First-principles data

When NaGeReO6 in P312 is calculated with HSE06, the calculated minimum direct band gap is 3.12 eV.

When MgV2Te2Se in Ama2, orthorhombic is calculated with r2SCAN linear response, mean field, the linear-response MFA antiferromagnetic transition temperature T_N is 543 K.

When NaAg2PS4 in I-42m, tetragonal is calculated with HSE06, the calculated minimum direct band gap is 3.19 eV.

When Li2NiB3 in P2_1/m, monoclinic (no spin) is calculated with r2SCAN, the volume is 9.7 A^3/atom.

When CeZr2Si2C in P4/mmm, tetragonal is calculated with PBE, the magnetic moment per atom is 0.00 μB/atom.

We ran r2SCAN on TaIrGe in Pnma, orthorhombic and found that its magnetic moment per atom is 0.00 μB/atom.

We ran r2SCAN on RbAg2NbS4 in C2/m and found that its magnetic moment per atom is 0.00 μB/atom.

We ran r2SCAN on Hf3Ni2IrH3 in P-1 and found that its formation energy from the elements is -0.52 eV/atom.

When CsCu2H3 in Cmcm, orthorhombic is calculated with HSE06, the calculated band gap Eg is 2.64 eV.

We ran r2SCAN on Li2In3 in P4/m and found that its G is 18 GPa and its modulus of elasticity in tension is 48 GPa.

When CsLiSO4 in P4/nbm, tetragonal is calculated with r2SCAN, the formation energy from the elements is -1.95 eV/atom.

We ran HSE06 on Y2Be2O5 in Pc, monoclinic and found that its calculated band gap Eg is 3.20 eV.

When NaBeP in Pnma, orthorhombic is calculated with DD-r2SCANH, the DD-r²SCANH direct–fundamental gap difference Eg,dir − Eg is 0.18 eV.

When Sr2NbO3N in Cmcm, orthorhombic is calculated with HSE06, the calculated minimum direct band gap is 1.51 eV.

We ran r2SCAN+U on Zr2MoO4(PO4)2 in C2/c, monoclinic and found that its formation energy from the elements is -2.90 eV/atom.

We ran r2SCAN on Rb3LaV2O8 in P-3m1, trigonal and found that its formation energy from the elements is -2.77 eV/atom.

When ReOs6 in Pnma, orthorhombic is calculated with a learned potential, quasi-harmonic to first order, on a structure that the potential relaxed and DFT didn't, the MLIP-predicted c-axis CTE at 300 K is 3.8 ×10⁻⁶ K⁻¹.

When Hf2PS2 in R-3m, rhombohedral is calculated with r2SCAN+rVV10, the calculated band gap Eg is 0.00 eV.

When Li3TaO4 in P2/c, monoclinic is calculated with HSE06, the calculated band gap Eg is 6.11 eV. When Li3TaO4 (alloy, Fm-3m) is measured, the band gap is 4.65 eV.

We ran r2SCAN on ZrSiS in P4/nmm, tetragonal and found that its incompressibility is 133 GPa. In experiments on it, the bulk modulus is 141 GPa (tetragonal PbFCl-type, high-pressure synchrotron XRD).

We ran HSE06 under pressure (with r2SCAN's cells and pressures) on Cs2InAlF6 in Fm-3m, cubic and found that its derivative of the minimum direct HSE06 bandgap with respect to ln V is 1.64 eV.

We ran r2SCAN on HfPtSi in Pnma, orthorhombic and found that its net transport spin polarization along the majority-spin direction is 0.0 %.

We ran r2SCAN+U on KNiRhF6 in F-43m and found that its magnetic moment per atom is 0.00 μB/atom.

When BaCaAlRuO6 in P1, triclinic is calculated with r2SCAN, the maximum local moment m_max is 1.49 μB, the saturation magnetization is 0.00 T and the energy change from FM to the most stable non-FM ordering is -58 meV per magnetic atom.

When MoCl4 in Immm, orthorhombic is calculated with r2SCAN+rVV10, the volume is 23.2 A^3/atom.

We ran r2SCAN on LiYSn in F-43m and found that its ρ_calc is 4.15 g/cm^3, its energy relative to competing phases is 201 meV per atom and its cohesive energy of the solid is 3.55 eV/atom.

We ran HSEsol on Cs2PdCl4 in C2/m, monoclinic and found that its calculated band gap Eg is 3.44 eV.

When TcMn6Ir6 in P4/mmm, tetragonal is calculated with r2SCAN, the magnetic moment per atom is 0.00 μB/atom.

We ran r2SCAN on Mn5RhPd2 in I4/mmm, tetragonal and found that its formation energy from the elements is -0.35 eV/atom.

We ran r2SCAN+rVV10 on Mn2CrTe3 in P6_322, hexagonal and found that its maximum local moment m_max is 4.38 μB, its saturation magnetization is 0.33 T, its modulus of the electron spin polarization P(EF) is 100 % and its energy change from FM to the most stable non-FM ordering is -85 meV per magnetic atom.

We ran r2SCANh on Ba2CoRuO6 in P6_3mc, hexagonal and found that its calculated band gap Eg is 2.27 eV.

We ran PBE on zircon-type TbPO4 and found that its ρ_calc is 5.65 g/cm^3 and its energy relative to competing phases is -163 meV per atom.